Simulation summary

[r²SCAN] HfCo2Ga [P63/mmc], W(Hf) center, 25% W: lattice constant a = 3.991 Å, lattice parameter c = 7.863 Å, average distance from the dopant site to its 14 nearest neighbors = 2.750 Å, relative variation of the volume per atom = -2.562 %
[r²SCAN] Hf2ZrNi4Si4 [Immm]: lattice constant a = 3.831 Å, length of lattice vector b = 6.358 Å, lattice parameter c = 12.59 Å, density = 8.616 g/cm3, avg. NN distance rNN = 2.446 Å, Hf–neighbour distance averaged over the 12 closest atoms = 2.776 Å
[r²SCAN] Sc8As4S3 [C2/m], Ti substituting for Sc (next to 2 As and 3 S), 1 in 16: lattice constant a = 10.59 Å, length of lattice vector b = 10.61 Å, lattice parameter c = 7.488 Å, average distance from the dopant site to its 5 nearest neighbors = 2.589 Å, relative variation of the volume per atom = -0.927 %
[r²SCAN] SrMn2C2 [I4/mmm]: lattice constant a = 3.478 Å, lattice parameter c = 11.15 Å, density = 5.455 g/cm3, avg. NN distance rNN = 2.204 Å, shortest interatomic distance d_min = 1.989 Å
[r²SCAN] Ti2VCN2 [I4mm], P(C) center, 1 in 5: lattice constant a = 3.019 Å, lattice parameter c = 12.81 Å, average distance from the dopant site to its 6 nearest neighbors = 2.283 Å, relative variation of the volume per atom = 3.791 %
[r²SCAN] CaMgSn [P4/nmm], As(Sn) center, 1 in 8: lattice constant a = 4.591 Å, lattice parameter c = 7.672 Å, average distance from the dopant site to its 9 nearest neighbors = 3.134 Å, relative variation of the volume per atom = -1.874 %
[r²SCAN] zinc-blende BeS [F-43m], Ge substituting for S, 1 in 27: lattice constant a = 4.884 Å, average distance from the dopant site to its 4 nearest neighbors = 2.271 Å, relative variation of the volume per atom = 0.968 %
[r²SCAN] betaII-lithium iron silicate: lattice constant a = 6.260 Å, length of lattice vector b = 5.294 Å, lattice parameter c = 4.926 Å; vs measured: a = 6.278, b = 5.351, c = 4.972 Å (diffraction, on the paper's own axes)
[r²SCAN] Zr4NiZn3 [P4/mmm]: lattice constant a = 3.286 Å, lattice parameter c = 13.21 Å, density = 7.219 g/cm3, avg. NN distance rNN = 2.838 Å, shortest interatomic distance d_min = 2.788 Å
[r²SCAN] wurtzite-stannite copper zinc silicon selenide, In(Si) center, 1 in 4: lattice constant a = 7.780 Å, length of lattice vector b = 6.832 Å, lattice parameter c = 6.505 Å, average distance from the dopant site to its 4 nearest neighbors = 2.571 Å, relative variation of the volume per atom = 2.291 %
[r²SCAN] In5GaP4As2 [P-4m2]: lattice constant a = 4.163 Å, lattice parameter c = 17.76 Å
[HSE06] Ca3VN3 [Cmcm]: lattice constant a = 8.480 Å, length of lattice vector b = 10.32 Å, lattice parameter c = 5.049 Å, density = 3.204 g/cm3, avg. NN distance rNN = 2.067 Å, shortest interatomic distance d_min = 1.793 Å; vs measured: a = 8.536, b = 10.377, c = 5.064 Å (diffraction, on the paper's own axes)